Crystal & Space group & System & Theory & Remark & Result & measured \\
\hline
trigonal CaMgMnBi$_{2}$ & P$\bar{3}$m1 & - & HSE06 hybrid DFT & - & theoretical least direct gap 1.01 eV; density 6.04 g/cm³ & - \\
rhombohedral AgSnBr$_{3}$ & R3c & - & HSE06 hybrid DFT & - & theoretical least direct gap 3.23 eV & - \\
monoclinic Ba$_{2}$TmBiO$_{6}$ & C2/m & - & GGA-PBE & 4f levels left out & theoretical least direct gap 1.82 eV & - \\
KCuO2 & Cmcm & - & HSE06 hybrid DFT & - & theoretical least direct gap 3.40 eV; density 3.18 g/cm³ & - \\
orthorhombic LaAgOSe & Cmme & - & r2SCAN meta-GGA & - & theoretical least direct gap 2.33 eV & - \\
NaSbSe2 & R-3m & - & r2SCAN meta-GGA & - & theoretical least direct gap 1.17 eV & NaSbSe2 (Fm-3m): band gap = 1.3 eV (298 K, approximate) \\
cubic Ba$_{2}$ZrTiO$_{6}$ & Fm$\bar{3}$m & - & HSE06 hybrid DFT & - & theoretical least direct gap 3.90 eV; density 6.23 g/cm³; energy above competing phases 1 meV/atom & - \\
cubic Cs$_{2}$Hg$_{3}$Ge$_{2}$ & I2$_{1}$3 & - & HSE06+D3 & - & theoretical least direct gap 0.59 eV; density 6.59 g/cm³ & - \\
NaAcF4 & P3 & - & r2SCAN0 & - & theoretical least direct gap 10.25 eV; density 6.11 g/cm³; energy above competing phases 38 meV/atom & - \\
monoclinic RbMn$_{3}$CrO$_{8}$ & Cm & - & HSE06 hybrid DFT & - & theoretical least direct gap 2.07 eV & - \\
orthorhombic CsLuCdTe$_{3}$ & Cmcm & - & HSE06 hybrid DFT & - & theoretical least direct gap 2.30 eV & - \\
cubic Ac$_{2}$S$_{3}$ & Ia$\bar{3}$ & NSP calculation & HSE06 hybrid DFT & - & theoretical least direct gap 3.87 eV; density 5.46 g/cm³ & Ac2S3 (bcc, I-43d): density = 6.75 g/cm³ \\
K2TlScF6 & F-43m & - & r2SCAN0 & - & theoretical least direct gap 8.01 eV; density 4.08 g/cm³; energy above competing phases 35 meV/atom & - \\
NiSe & P63/mmc & - & r2SCAN meta-GGA & - & theoretical least direct gap 0.76 eV & - \\
rhombohedral Ag$_{3}$VO$_{4}$ & R3m & - & HSE06 hybrid DFT & - & theoretical least direct gap 2.59 eV & - \\
tetragonal NaNH$_{2}$ & P4$_{2}$22 & - & HSE06 hybrid DFT & - & theoretical least direct gap 3.48 eV & - \\
Ba5Cu2Sb2Te3 & R-3m & - & HSE06 hybrid DFT & - & theoretical least direct gap 1.60 eV & - \\
triclinic Li$_{4}$GeO$_{4}$ & P$\bar{1}$ & - & HSE06 hybrid DFT & - & theoretical least direct gap 5.00 eV & - \\
rhombohedral FeCrVO$_{7}$ & R3 & - & PBE+U & - & theoretical least direct gap 1.96 eV & - \\
orthorhombic Y$_{3}$GaO$_{6}$ & Cmc2$_{1}$ & - & HSE06 hybrid DFT & - & theoretical least direct gap 5.60 eV; density 5.44 g/cm³ & band gap = 5.49 eV (powder, UV-visible absorption) \\
tetragonal Rb$_{2}$AgSe$_{2}$ & I4/mmm & - & HSE06 hybrid DFT & - & theoretical least direct gap 1.61 eV & - \\
orthorhombic Cs$_{2}$AgSb & Cmcm & - & HSE06 hybrid DFT & - & theoretical least direct gap 1.75 eV; density 4.75 g/cm³; energy above competing phases -115 meV/atom & - \\
Li2BO2F & Pmc21 & - & HSE06 hybrid DFT & - & theoretical least direct gap 7.46 eV & - \\
trigonal LaThO$_{2}$N & P3m1 & - & HSE06 hybrid DFT & - & theoretical least direct gap 3.80 eV; density 8.59 g/cm³; energy above competing phases 42 meV/atom & - \\